At the GGA-PBEsol level, ordered Cs0.5K0.5HCl2 [I422] shows a volume of 27 Å³ per atom.
According to DFT-LDA, HfPtNiZn [F-43m] has a formation energy of -0.7 eV per atom.
According to r²SCAN, In3P2As [Pmn21] has a longitudinal speed of sound in a polycrystal of 4.655 km/s, a transverse speed of sound in a polycrystal of 2.559 km/s and an elastic Debye temperature of 284.4 K.
According to GGA-PBEsol, ZnO (under +3% shear between [0001] and [11-20]) has an energy relative to the unstrained cell of 1.213 meV/atom and a shear stress of 1.089 GPa.
According to MACE-MPA-0 (machine-learned potential), Sn2Co [Fm-3m] (-0.5% isotropic strain within the (001) plane) has a volume of 19 Å³ per atom. Experiment gives unstrained Sn2Co (I4/mcm) a volume of 18.42 Å³/atom (diffraction).
According to GGA-PBEsol, RuMoVTa [P4mm] has an elastic constant C13 of 159.2 GPa, an elastic constant C33 of 460.6 GPa, an elastic constant C44 of 87.78 GPa, a Poisson's ratio (Hill average) of 0.316, a longitudinal speed of sound in a polycrystal of 5.771 km/s and a transverse speed of sound in a polycrystal of 2.996 km/s.
According to GGA-PBEsol, Sn4CGe3 [P3m1] has a lowest optical phonon at the zone centre (negative if imaginary) of 22.21 cm⁻¹.
At the GGA-PBEsol level, Cu2HgSnSeTe3 [Cm] shows a lattice constant a of 8.642 Å, a lattice constant b of 8.631 Å, a lattice constant c of 7.389 Å, a density of 6.714 g/cm³, a mean distance to the nearest neighbour of 2.520 Å and a β of the conventional cell of 125.4 °.
At the HSE level, YSeO3F [P21/m] ([100] axis strained uniaxially by +0.75%) shows a calculated band gap of 5.5 eV.
According to GGA-PBEsol, TaNbWMo [I4/mmm] has a volume of 16 Å³ per atom.
According to HSEsol, ordered Fe3Al0.5Ga0.5Si2 [I4/mmm] has a volume of 10 Å³ per atom.
At the HSE level, LaRhF6 [R-3] shows a calculated smallest direct gap of 4.505 eV.
At the GGA-PBEsol level, Pt3Co [Pm-3m] (-1.5% isotropic strain within the (001) plane) shows a lowest optical phonon at the zone centre (negative if imaginary) of 115.6 cm⁻¹.
At the r²SCAN level, ordered Mg0.2Zn0.8Se [I-4] shows a mean electronic relative permittivity of 5.881, a long-wavelength refractive index (mean over directions) of 2.425 and a birefringence (extraordinary less ordinary index) of -0.001.
At the GGA-PBEsol level, Zn4Cd3Se7 [R3m] (+2% isotropic strain within the (0001) plane) shows a volume of 25 Å³ per atom.
According to rVV10, L12 Pt3Ag [Pm-3m] (-1.6% uniaxial strain along [001]) has a volume of 16 Å³ per atom. Experimentally, unstrained Pt3Ag (Pm-3m) has a volume of 14.83 Å³/atom (diffraction).
At the GFN1-xTB (tight binding) level, ordered GaAs0.5P0.25Sb0.25 [I-4] shows a volume of 25 Å³ per atom.
According to r2SCAN+SOC, Ag2CaSiSSe3 [Cm] (remark: doubtful: it includes the strain energy of another functional's geometry) has a formation energy of -0.8 eV per atom.
At the r²SCAN level, Pd5Al3 [Cmmm] shows an elastic Debye temperature of 384.3 K.
At the MS-PBEl level, NiPdGe [P4/nmm] shows a calculated band gap of 0.0 eV.
According to GFN1-xTB (tight binding), Pt2TiS2Se4 [P3m1] (at 2 gigapascals) (remark: doubtful: it relaxed to a cell whose proportions differ from the given one's by over 8%) has a calculated band gap of 0.0 eV.
At the TM level, AgSrSi [I-4m2] shows a volume of 24 Å³ per atom.
According to GGA-PBEsol, GaAuTi4C2 [P-6m2] (remark: without LO-TO splitting) has a highest zone-center phonon of 648 cm⁻¹.
According to GGA-PBEsol, Al6AgCuNi4 [C2/m] has a volume of 13 Å³ per atom.
According to GGA-PBEsol, Ag4Sc3Y [Im-3m] has a density of 6.705 g/cm³, a mean distance to the nearest neighbour of 2.976 Å, a lattice constant a of 6.872 Å, a mean distance from Y to its 8 nearest neighbours of 2.976 Å and a mean distance from Sc to its 8 nearest neighbours of 2.976 Å.
According to r2SCAN+D3(BJ), InSBr [P3m1] has a lattice constant a of 3.838 Å, a lattice constant c of 6.159 Å, a density of 4.793 g/cm³ and a mean distance to the nearest neighbour of 2.638 Å.
According to GGA-PBEsol, Cu3Te2 [P4mm] has a phonon-limited resistivity at 300 K of 24 μΩ cm.
According to DFT-LDA, LiBaSb [P63/mmc] has a formation energy of -1.1 eV per atom.
According to r²SCAN, YMgPd6 [P4/mmm] has a density of 9.620 g/cm³, a mean distance to the nearest neighbour of 2.792 Å, a lattice constant a of 4.042 Å, a lattice constant c of 7.943 Å and a mean distance from the Y site to its 12 nearest neighbours of 2.885 Å.
At the r²SCAN level, Sr2Pd3O5 [Cmmm] shows a lowest optical phonon at the zone centre (negative if imaginary) of -142.4 cm⁻¹.
At the mTASK level, Al2Mg2S3Te2 [P-3m1] shows an electron effective mass of 0.34 electron masses.
According to MACE-MPA-0 (machine-learned potential), CuYC2 [Amm2] has a shear modulus (Hill average) of 69.46 GPa, a Young's modulus (Hill average) of 178.1 GPa, a Poisson's ratio (Hill average) of 0.282, a longitudinal speed of sound in a polycrystal of 6.261 km/s, a transverse speed of sound in a polycrystal of 3.449 km/s and an elastic Debye temperature of 492.5 K.